Compound; Symmetry; Case; Functional; Remark; Result; experiment
O interstitial at the asymmetric 70° (10 -6 -4 1)/(8 -6 -2 -9) grain boundary in hcp Ru; -; MLFF-screened site, rank 2 out of 137 counting from the most stable, areal solute concentration 0.99 atoms/nm²; LAK + Landauer transport; the same calculation in r2SCAN missed its lab check on pure metals' clean boundaries; "segregation-induced change in GB specific resistance 0.066 fΩ m²; resistance-area product 0.831 fΩ m²; mean reflection coefficient for electrons arriving from the (10 -6 -4 1) grain 54.0 %; mean reflection coefficient for electrons arriving from the (8 -6 -2 -9) grain 59.5 %; area-normalised Landauer conductance, G/A 0.6829 ×10¹⁵ S/m²"; -
LiPd; P-6m2; -; r2SCAN meta-GGA; -; "a 2.7716 angstrom; c-axis length 4.1253 angstrom"; a = 2.751, c = 4.227 Å (diffraction)